With r2SCAN+rVV10, we obtain for TaSe [R-3m, rhombohedral] an E_f of -0.69 eV/atom. Calculations on La3Sn7 [Cmmm, orthorhombic] with r²SCAN yield an E_f of -0.67 eV/atom. Calculations on MgHfIr2 [Fm-3m, cubic] with r²SCAN yield a bulk modulus of 203 GPa. Calculations on Pb15TiO17 [Pmm2, orthorhombic] with r²SCAN yield a lowest Grüneisen coefficient of Brillouin-zone-centre vibrations with frequencies exceeding 50 cm⁻¹ of -0.53, a Grüneisen parameter γ of the highest Γ-point mode of -0.53, a frequency shift per unit pressure of the highest Gamma-point phonon of -21.08 cm⁻¹ per GPa, an ω_max(Γ) without LO-TO splitting of 801 1/cm, a pressure coefficient of the highest-frequency Raman-active mode of -21.08 cm⁻¹ per GPa and a B (hydrostatic compression) of 20 GPa. With r2SCAN+rVV10, we obtain for CdMoO2(PO4) [P21/c, monoclinic] a bulk modulus of 122 GPa. Calculations on AuCu3-type PuPd3 [Pm-3m, cubic] with r²SCAN yield a ρ of 13.21 g/cc, an energy relative to competing phases of -105 meV atom⁻¹, a cohesive energy of the solid of 4.60 eV/atom and a density of states at the Fermi level of 0.79 per eV per atom. With r2SCAN+U with independent particles and r2SCAN+U's gap, where absorption reaches 1 per μm, we obtain for stoiberite (Cu5V2O10) (remark: by direct transitions alone, 0.28 eV above the indirect gap) a photon energy at α = 1 × 10⁴ cm⁻¹ of 1.08 eV. Calculations on yttrium tetraboride (YB4) [P4/mbm, tetragonal] with r²SCAN yield a smallest principal value of the phonon-limited resistivity tensor at 300 K of 12.29 μΩ cm. Calculations on MnIrSi [Pnma, orthorhombic] with r2SCAN, with independent particles yield a k_film(193 nm) of 1.81 and an optical constant n of the film at a wavelength of 193 nm of 2.05. Calculations on InSbS [C2/m, monoclinic] with r2SCAN+rVV10 yield a modulus of rigidity (G) of 11 GPa and an elastic modulus of 28 GPa. Calculations on BiCo2O6 [P-31m, trigonal] with r2SCAN+U yield a volume of 10.2 Å³ per atom. Calculations on Nb6Si5 [Ibam, orthorhombic] with r²SCAN yield an Ep,mid/Ep,max of the three principal plasma energies of 0.85, an integrated solar absorptance A_sol of an optically flat surface of 43 %, a visible light transmittance of a film 10 nm thick of 22.1 %, a plasmonic quality factor −ε1/ε2 at 555 nm of 0.00, a R at 555 nm of 50 % and a ΔR between polarizations at 555 nm of 5 points. With r²SCAN, we obtain for Mg5Se4S [Immm, orthorhombic] a modulus of rigidity (G) of 48 GPa and an elastic modulus of 117 GPa. Experimentally, HfSiO4 (I41/amd) has a thermal conductivity of 13.3 W/(m K) (polycrystal, 97.6% dense, 303 K, laser flash and hot disk). With GGA-PBEsol, we obtain for HfSiO4 [I41/amd] (temperature: 300) a largest principal value of the PBEsol BTE lattice thermal conductivity tensor at 300 K of 20.92 W/(m K), an average lattice thermal conductivity of the isotopically pure crystal at 300 K (BTE, PBEsol) of 19.59 W/(m K), a τ_4ph⁻¹/τ_tot⁻¹ of heat-carrying modes (300 K, BTE, PBEsol) of 3.5 %, a phonon mean free path at 50% cumulative lattice thermal conductivity at 300 K (BTE, PBEsol) of 87.6 nm, a PBEsol lattice thermal conductivity κa at T = 300 K from the Peierls–Boltzmann equation of 18.75 W/(m K) and a κL along b at 300 K (BTE, PBEsol) of 18.75 W/(m K). With r²SCAN, we obtain for the (211) surface of Ta4BeAl [P4/mcc] an electron work function of 4.45 eV. Calculations on chalcopyrite zinc tin diphosphide with full matrix elements in PBEsol, on HSE06's bands yield a hole mobility calculated with full matrix elements of 260 cm²/Vs. With r2SCANh, we obtain for La4Ti5Te3O24 [P1] (remark: without LO-TO splitting) a maximum zone-center phonon frequency (no LO-TO splitting) of 799 1/cm. With r²SCAN, we obtain for the (110) face of Ba2BiO4 [I4/mmm, tetragonal] an ionisation energy of 4.78 eV. Calculations on HgAl2Te4 [I-4] with r2SCAN, from the elastic constants yield a polycrystalline longitudinal sound velocity of 3.14 km s⁻¹, a S-wave velocity VS of the polycrystalline aggregate of 1.80 km s⁻¹ and a θD from the elastic constants Cij of 183 K. Calculations on LiBS3 [P21/c, monoclinic] with r2SCAN+rVV10 yield a calculated smallest direct gap of 2.33 eV. Calculations on GaRuO4 [P21/c, monoclinic] with r²SCAN yield a bulk modulus of 225 GPa. With a learned potential, Reuss's bound at 300 K, on a structure that the potential relaxed and DFT didn't, we obtain for GaTi3N2 [P63/mmc, hexagonal] a MLIP-predicted bulk modulus (Reuss average) at 300 K of 186.6 GPa. Calculations on MgMnTe2 [I-42d, tetragonal] (temperature: 300) with Boltzmann equation in r2SCAN yield a mean phonon Γ/ω (r2SCAN, 300 K) of 1.0 %. Calculations on beta-W-type Nb3In with r²SCAN yield an E_f of -0.05 eV/atom.